Calculated properties

HSE06 run on FeMg₂BaH₈ (space group #164), (101̄0) facet, 7.8 Å film finished: E_vac − E_CBM = 1.48 eV
r²SCAN run on Pd₆Ca₂Sb₃ (space group #189) finished: volume = 21.0 Å³ per atom
HISS run on MgZnTe2 (space group Pna21), (010) surface, 8.9 Å film finished: theoretical Eg = 3.58 eV
HSE06 run on cubic perovskite SnSrO₃ finished: bulk modulus K = 166 GPa
r2SCAN+D4 run on RbGaSbH (space group P3m1), (11-20) surface, 4.4 Å film finished: E_vac − E_CBM = 2.51 eV
HSE06 run on Y₂Mg₃ (space group #123) finished: electronic density of states near the Fermi level (within about 0.2 eV) = 0.625 states/eV per atom
r²SCAN run on MgZn2-type Ag₂K, (101̄0) facet, 9.9 Å film finished: theoretical Eg = 0.00 eV
rVV10 run on NiSe2 (space group P-3m1), sheet, 5 layers finished: WF = 5.27 eV
DD-RSH-CAM run on Sr2SnO4 (space group P42/ncm), Bi substituting for Sn, 1 in 4 finished: theoretical largest spacing between adjacent energy levels near the Fermi level = 1.861 eV, theoretical electronic gap between occupied and empty levels = 0.000 eV; vs experiment: undoped Sr2SnO4 (Cmce): optical gap 4.6 eV (roughly, at an unstated temperature, by optical absorption)
PBEsol run on NiRb₂Cl₅ (space group #107), S_{Cl} (site 2 of 2), 1 in 20 finished: total magnetization of the cell = 5 Bohr magnetons, largest atomic spin magnetic moment = 0.656 Bohr magnetons
r²SCAN run on CoTi₂ (space group #227), Bi_{Ti} (6-fold site), 1 in 16 finished: lattice constant a = 11.26 angstrom, average distance from the dopant site to its 6 nearest neighbors = 2.644 angstrom, change in cell volume per atom = 2.641 %
PET-OMat-S (machine-learned potential) run on BiCdSb (space group #156), (112̄0) facet, 10.6 Å film finished: surface energy σ = 0.26 J/m2